DFT results

compound, symmetry, system, experiment, functional, remark, result
Ni7Mn, Fm-3m, chlorine at an interstitial site (Cl_i), -, DFT-r2SCAN, -, binding energy Eb of one inserted Cl atom -4.29 eV; lattice volume expansion due to a single chlorine interstitial 21.4 Å3; change in total cell magnetisation on addition of one chlorine atom 0.27 Bohr magnetons
beta-W-type InNb3, -, (110)-oriented surface, -, DFT-r2SCAN, -, surface energy σ 2.08 J/m^2
wurtzite ZnO, P63mc, -, volume 11.80 Å³/atom (diffraction), B3LYP, -, atomic volume 12.3 Å^3/atom
HfVP, Pnma, (101) surface, -, DFT-r2SCAN, -, electron work function 3.66 eV
Al2GaFe3, P63/mmc, (11-22)-oriented surface, -, DFT-r2SCAN, -, surface energy σ 1.68 J/m^2
AlCoFe3, R-3m, -, -, DFT-r2SCAN, -, magnetization M 1.80 μB/atom
ZnLa2BaO5, I4/mcm, -, volume 15.38 Å³/atom (diffraction), DFT-r2SCAN, -, atomic volume 15.3 Å^3/atom
La2Ni9Sb, Cmmm, (001) surface, -, DFT-r2SCAN, -, surface energy σ 1.45 J/m^2
ordered AgGa0.5Al0.5O2, Pc, -, -, DFT-HSE06, -, atomic volume 13.3 Å^3/atom
CuAlO(AsO4), P21/c, neutral O vacancy, -, DFT-r2SCAN, -, net magnetic moment of the vacancy supercell relative to the pristine supercell 0.00 Bohr magnetons
Zr2Hf2O, P4/mmm, -, -, DFT-r2SCAN, -, theoretical density 9.99 g cm⁻³; formation energy ΔEcp relative to the most competing phases 55 meV atom⁻¹; atomization energy per atom 6.57 eV atom⁻¹; total DOS at the Fermi energy 0.67 per eV per atom
SnHf2Sb3, Pmn21, (120)-oriented surface, -, r2SCAN+rVV10, -, electron work function 4.51 eV
Ni7MoO16, P-1, -, -, DFT-r2SCAN, the magnetic order is undecided, magnetization M 0.08 μB/atom
AlHf2N MAX phase, -, single arsenic impurity atom, -, DFT-r2SCAN, -, heat of solution of arsenic on the nitrogen sublattice 1.03 eV; N-site substitutional solution enthalpy of As at solute saturation 2.99 eV; ΔV per As-for-N substitution 17.1 Å3
Ni3Ta2Ge, P63/mmc, (11-20)-oriented surface, -, DFT-r2SCAN, -, surface energy σ 2.37 J/m^2
BiAgP2Se6, R-3, -, -, r2SCAN+rVV10, -, theoretical density 5.52 g cm⁻³; formation energy ΔEcp relative to the most competing phases -17 meV atom⁻¹; atomization energy per atom 3.14 eV atom⁻¹